According to DFT (r2SCAN), tetragonal AgCo3CuAl3 in No. 99 has a magnetic moment per atom of 0.55 Bohr magnetons per atom.

According to DFT (r2SCAN), orthorhombic CoNi2(001) surface in No. 71 (slab thickness = 3.7 Å) has a magnetic moment per atom of 1.20 Bohr magnetons per atom.

According to DFT (r2SCAN), rhombohedral CoPdNi3 in No. 160 has a magnetic moment per atom of 0.87 Bohr magnetons per atom.

At the DFT (PBEsol) level, rhombohedral Pd2NiAu(10-10) surface in No. 166 (slab thickness = 4.0 Å) shows a magnetic moment per atom of 0.37 Bohr magnetons per atom.

At the DFT (r2SCAN) level, tetragonal V4Fe4Ir5(100) surface in No. 87 (slab thickness = 4.7 Å) (remark: doubtful) shows a magnetic moment per atom of 0.73 Bohr magnetons per atom.

According to HSE12s, rhombohedral CoPt3(11-20) surface in No. 166 (slab thickness = 4.1 Å) has a magnetic moment per atom of 1.05 Bohr magnetons per atom.

At the DFT (PBEsol) level, the (11-20) surface of BaRhBiO6 in P312 (10.8 Å film) shows a magnetic moment per atom of 0.11 Bohr magnetons per atom.

According to DFT (PBEsol), monoclinic Hf2FeCo4Ni2 in No. 5 has a magnetic moment per atom of 0.58 Bohr magnetons per atom.

At the DFT (PBEsol) level, hexagonal MnFeSi(10-10) surface in No. 189 (slab thickness = 5.5 Å) shows a magnetic moment per atom of 1.62 Bohr magnetons per atom.

At the HISS level, a slab cut parallel to the (0001) plane of Ru4Co (roughly 11 Å in thickness, a {111} face of the cubic parent, outermost ruthenium substituted with copper) (remark: doubtful) shows a magnetic moment per atom of 1.00 Bohr magnetons per atom.

According to rVV10, a 2D sheet of monoclinic HfVSe3Te in No. 8 (1 layer thick) has a magnetic moment per atom of 0.22 Bohr magnetons per atom.

According to DFT (r2SCAN), hexagonal VGaO3(10-10) surface in No. 194 (slab thickness = 10.9 Å) has a magnetic moment per atom of 0.40 Bohr magnetons per atom.

According to hybrid DFT (HSE06), trigonal Co2AgAl(11-20) surface in No. 156 (slab thickness = 6.7 Å) has a magnetic moment per atom of 0.98 Bohr magnetons per atom.

At the DFT (PBEsol) level, the (110) surface of ScHfCoZn in P4mm (4.5 Å film) shows a magnetic moment per atom of 0.00 Bohr magnetons per atom.

According to DFT (r2SCAN), rhombohedral RhCo3Pt(11-20) surface in No. 160 (slab thickness = 7.8 Å) has a magnetic moment per atom of 1.44 Bohr magnetons per atom.

According to optPBE-vdW, tetragonal LaNi9In2(100) surface in No. 127 (slab thickness = 12.3 Å) has a magnetic moment per atom of 0.17 Bohr magnetons per atom.

At the r2SCAN+SOC level, SmN in Fm-3m shows a magnetic moment per atom of 2.49 Bohr magnetons per atom. When SmN (Fm-3m) is measured, the net moment is 0.0175 μB/atom (roughly, with spin and orbital parts nearly cancelling).

At the hybrid DFT (HSE06) level, CsScMnBr6 in P312 shows a magnetic moment per atom of 0.56 Bohr magnetons per atom.

At the HISS level, U2BiN2 in I4/mmm shows a magnetic moment per atom of 0.76 Bohr magnetons per atom.

At the rMS-RPBEl level, post-perovskite CaIrO3 shows a magnetic moment per atom of 0.16 Bohr magnetons per atom. Measurements on CaIrO3 (Cmcm) find a saturation moment per atom of 0.008 μB (polycrystal, 5 K, SQUID magnetometry).

At the DFT (PBEsol) level, the (11-20) surface of IrRhCoNi in R3m (3.9 Å film) shows a magnetic moment per atom of 0.60 Bohr magnetons per atom.

At the DFT (r2SCAN) level, tetragonal Rh3CoGa4(110) surface in No. 123 (slab thickness = 6.3 Å) shows a magnetic moment per atom of 0.13 Bohr magnetons per atom.

According to SCAN+rVV10, tetragonal Ti2RuRhCo2Al2 in No. 115 has a magnetic moment per atom of 0.12 Bohr magnetons per atom.

At the HSEsol level, orthorhombic GdSI in No. 59 shows a magnetic moment per atom of 2.33 Bohr magnetons per atom.

At the v2-sregTM level, Ni5Ge in Cmmm shows a magnetic moment per atom of 0.27 Bohr magnetons per atom.

At the HSEsol level, monoclinic Rb2VF2Cl4(110) surface in No. 12 (slab thickness = 16.8 Å) shows a magnetic moment per atom of 0.11 Bohr magnetons per atom.

At the HSE12 level, a 2D sheet of monoclinic Mg2VI6 in No. 12 (2-layer) shows a magnetic moment per atom of 0.33 Bohr magnetons per atom.

According to r2SCAN+rVV10, monoclinic RbTiSe2(001) surface in No. 15 (slab thickness = 8.3 Å) has a magnetic moment per atom of 0.25 Bohr magnetons per atom.

According to MS0, a 2D sheet of monoclinic MnGeCl4 in No. 12 (1 layer thick) has a magnetic moment per atom of 0.83 Bohr magnetons per atom.

At the hybrid DFT (HSE06) level, orthorhombic Pt3Ni7(110) surface in No. 25 (slab thickness = 6.3 Å) (remark: doubtful: the cells may be in different spin or electronic states, so their differences needn't come from the stated change) shows a magnetic moment per atom of 0.80 Bohr magnetons per atom.

At the DFT (PBEsol) level, hexagonal Sc3MnAl3Si2(10-10) surface in No. 189 (slab thickness = 17.1 Å) (remark: not the ground state) shows a magnetic moment per atom of 0.14 Bohr magnetons per atom.

At the DFT (r2SCAN) level, tetragonal ZrTi3Cu2Au6 in No. 107 shows a magnetic moment per atom of 0.17 Bohr magnetons per atom.